[DFT-PBEsol] orthorhombic CrScH2 (space group Pmmm, orthorhombic), uniaxial strain ∥ [001]: +2%, transverse dimensions constant (remark: without LO-TO splitting): maximum zone-center phonon frequency (no LO-TO splitting) = 1429 cm^-1
[DFT-r2SCAN] In2GaAlP4 (space group Cm): lowest optical phonon frequency at Γ (imaginary shown as negative) = 60.68 cm^-1, mean electronic dielectric constant ε_∞ = 8.962, long-wavelength refractive index n_∞ averaged over polarisation directions = 2.994
[DFT-r2SCAN] monoclinic Sn2ZnNa6 (space group C2/m, monoclinic): unit-cell parameter a = 10.01 Å, length of lattice vector b = 5.448 Å, cell length c = 9.298 Å, calculated density = 2.914 g cm⁻³, average nearest-neighbor distance = 2.965 Å, β angle of the conventional unit cell = 98.07 ° [experimental value: a = 10.077, b = 5.473, c = 9.316 Å (single crystal, 293 K, single-crystal X-ray diffraction, on the paper's own axes)]
[DFT-PBEsol] Hg2CuTi-type CoMn2Ge, under uniaxial strain of +1% in the [001] direction (remark: doubtful): magnetic moment = 0.75 μB per atom [experimental value: unstrained CoMn2Ge (F-43m): saturation moment per atom 0.7475 μB (polycrystal, 5 K, SQUID)]